Calculated properties

r²SCAN gives a sheet of 2H-WS2 (P63/mmc) (3 layers) an EA of 4.04 eV. Experiment gives WS2 (R3m) an electron affinity of 3.62 eV (film, 1 layer, inverse photoemission with UPS).